First-principles data

rock-salt MgO, uniaxially strained by +1.5% along [111]
functional: optPBE-vdW
average volume per atom: 9.7 A^3/atom
lab value: unstrained MgO (Fm-3m): volume = 9.35 Å³/atom (300 K, diffraction)